Task: estimate the optB86b-vdW result for PdNi₃SiGe₃ (Pm).
Answer: computed band-gap energy 0.0 eV

Q: What does DFT (PBE) give for Tl₂BiSbS₄ (C2/m) (strained +3% in shear between [100] and [010]) (remark: doubtful: so small a gap may close between the k-points)?
A: The computed band-gap energy is 0.0 eV.

Task: estimate the vdW-DF-cx result for Ge₂SnTiO₆ (P4/mmm).
Answer: computed smallest direct gap 1.917 eV

Task: estimate the DFT (PBEsol) result for ordered In₁.₅Ga₀.₅O₃ (R3) (biaxially strained by +2% in the (0001) plane, cell otherwise fixed).
Answer: me* 0.14 m_e

As measured, ZrN (Fm-3m) has a volume of 11.99 Å³/atom (diffraction).
Task: estimate the DFT (PBE) result for B1 ZrN.
Answer: cell volume per atom 12 A^3/atom

Task: estimate the DFT-LDA result for CuZr (Cm) (+2% biaxial strain in the (100) plane).
Answer: computed band-gap energy 0.0 eV

Q: What does DFT (PBE) give for Fe₅Pt₃Ni₂ (P4/mmm) (+0.75% uniaxial deformation along [100])?
A: The total magnetic moment per atom is 1.7 μB/atom.

Q: What does PET-OMat-S (machine-learned potential) give for GeSi₂N₄ (Pm) (-1% (001) biaxial strain)?
A: The cell volume per atom is 11 A^3/atom.

Q: What does MACE-MPA-0 (machine-learned potential) give for Rb₂TaNbO₆ (P4/mmm)?
A: The modulus of rigidity (Hill average) is 112.8 GPa, the isotropic Young's modulus in the Voigt–Reuss–Hill (VRH) scheme is 276.9 GPa, the elastic constant C11 is 343.4 GPa, the elastic constant C12 is 81.68 GPa, the elastic constant C13 is 81.25 GPa and the elastic constant C33 is 344.8 GPa.

In the lab, BP (cubic, F-43m) shows a formation enthalpy of -115.5 kJ/mol (298 K).
Q: What does DFT (PBEsol) give for wurtzite BP (P6₃mc)?
A: The heat of formation is -0.4 eV per atom.

Q: What does r2SCAN meta-GGA give for HfSiC₂ (P3m1)?
A: The computed band-gap energy is 1.4 eV.

Q: What does DFT (PBEsol) give for Cr₃Hf₂ZrN₆ (Amm2) (strained +3% in shear between [010] and [100])?
A: The total magnetic moment per atom is 0.6 μB/atom.

Q: What does DFT (PBEsol) give for Sc2InGaS6 (Cm) (+2% biaxial strain in the (001) plane)?
A: The cell volume per atom is 22 A^3/atom.

Task: estimate the GW (G₀W₀@LDA) result for Al3P2As (P3m1).
Answer: computed smallest direct gap 2.895 eV

In experiments on unstrained Bi8Te9 (R-3m), the volume is 34.02 Å³/atom (diffraction).
Task: estimate the PET-OMAD-S+D3(BJ) (machine-learned potential) result for Bi₈Te₉ (R3̄m) (-2% (0001) biaxial strain).
Answer: cell volume per atom 31 A^3/atom

Q: What does optB88-vdW give for YAgO2 (P63/mmc) (+3.6% biaxial strain in the (0001) plane, other dimensions held)?
A: The computed smallest direct gap is 2.497 eV.

Q: What does PET-OMat-S (machine-learned potential) give for NiAs-type SnCu (-4.5% uniaxial deformation along [0001])?
A: The frequency of the lowest Γ-point optical mode (negative values denote imaginary frequencies) is 75.13 1/cm.

Q: What does MACE-MPA-0 (machine-learned potential) give for LuScZr₂O₇ (Imma)?
A: The heat of formation is -3.5 eV per atom.

As measured, Cu2CdSnS4 (I-42m) has a band gap of 1.45 eV.
Q: What does HSE06 hybrid DFT give for stannite-type Cu₂CdSnS₄?
A: The computed band-gap energy is 0.9 eV.

Task: estimate the DFT (PBEsol) result for Mg₂InGa₃O₈ (R3̄m) (-0.8% (0001) biaxial strain).
Answer: E_strain 1.622 meV atom⁻¹ and direction-averaged in-plane stress σip (positive for tension) -2.674 GPa

Q: What does PET-OMAD-S+D3(BJ) (machine-learned potential) give for ordered InTe₀.₅Se₀.₅ (R3m) (-4.5% (0001) biaxial strain) (remark: without LO-TO splitting)?
A: The ω_max(Γ) is 227 1/cm.

Q: What does AM05 give for TaMo (Pm3̄m) (remark: without LO-TO splitting)?
A: The ω_max(Γ) is 230 1/cm.

Q: What does PET-OMAD-S (machine-learned potential) give for HfPtSi2 (Pmn21) (-2.4% biaxial strain in the (001) plane)?
A: The E_strain is 15.40 meV atom⁻¹ and the direction-averaged in-plane stress σip (positive for tension) is -6.866 GPa.

Q: What does LAK give for KYZr₂O₆ (Amm2)?
A: The directionally averaged hole effective mass (harmonic mean) is 1.707 m_e.